Calculated properties

monoclinic cesium vanadium oxide (CsV₄O₁₀) (No. 12), (311̄) facet | r2SCAN | E_surf 0.35 J/m2
tetragonal Ba₉H₂F₁₆ (No. 139) | HSE06 | calculated electronic band gap 4.34 eV
tetragonal KBa₃Sn₂TaO₁₀ (No. 107) | r2SCAN | volume 14.7 A^3/atom
Ca3SiO (Pnma) | r2SCAN | volume 20.8 A^3/atom [observed: volume 20.98 Å³/atom (diffraction)]
orthorhombic tungsten nitride (W₂₂N₂₃) (No. 65) | r2SCAN | shear modulus 221 GPa | E-modulus 550 GPa
trigonal magnesium hafnium nitride (Mg₂Hf₄N) (No. 164), point defect Heᵢ | r2SCAN | change in total magnetic moment of the cell on adding one He atom 0.00 Bohr magnetons
orthorhombic PdPS (No. 60) | r2SCAN+rVV10 | compression modulus 71 GPa
trigonal manganese hafnium selenide (MnHf₃Se₇) (No. 147) | r2SCAN+U | volume 25.2 A^3/atom
trigonal LuBiAsCl₃ (No. 147) | r2SCAN+rVV10 | volume 30.5 A^3/atom
tetragonal thulium iridium boride (TmIr₄B₄) (No. 86), (100) facet | RPBE | E_ads(C) from RPBE 2.47 eV
PbBiSc5Ti11O32 (Cm) | r2SCAN | volume 12.6 A^3/atom
trigonal Ga₃Si₄S₃ (No. 156) | r2SCAN+rVV10 | E_f -0.43 eV/atom
tetragonal Tl₂InTi₁₅O₁₂Te₆ (No. 123) | r2SCAN (remark: the magnetic order is undecided) | maximum on-site magnetic moment 0.63 Bohr magnetons | volume magnetization μ0M 0.00 T | magnitude of the spin polarisation P at the Fermi energy 0.00 % | energy gain of the FM state over the most stable alternative spin configuration -34 meV per magnetic atom
Hf3Hg2N2 (R-3m) | r2SCAN | E_f -1.10 eV/atom
monoclinic silver gold vanadium oxide (AgAu₂V₃O₁₂) (No. 15) | r2SCAN | net spin moment 0.00 μB per atom
Ba3Sr3Bi2N2 (P63/mmc) | r2SCAN+rVV10 | net spin moment 0.00 μB per atom
hexagonal intermetallic La₇Pd₃ (No. 186) | r2SCAN | compression modulus 43 GPa
rhombohedral cadmium tin sulfide (CdSnS₂) (No. 166) | r2SCAN+rVV10 | compression modulus 73 GPa
trigonal beryllium tungsten oxide (BeWO₄) (No. 152) | r2SCAN | net spin moment 0.00 μB per atom
FeNiP6 (C2/m) | r2SCAN | shear modulus 120 GPa | E-modulus 284 GPa
orthorhombic Co₂GeSe(012) (No. 31) | r2SCAN+rVV10 | E_surf 1.21 J/m2
rhombohedral InGe₆Se₈(0001) (No. 148) | r2SCAN (remark: on (0001), next to Ge and Se) | kinetic barrier to dissociative adsorption of H₂ gas with the r2SCAN meta-GGA 0.87 eV | r2SCAN TS energy for H₂ dissociation relative to the gas-phase molecule and clean surface 0.87 eV
KSr5Ca5GdZn6Bi12 (Cm) | r2SCAN+rVV10 | volume 30.9 A^3/atom
monoclinic PbSe₂O₅ (No. 14) | r2SCAN+rVV10 | shear modulus 18 GPa | E-modulus 46 GPa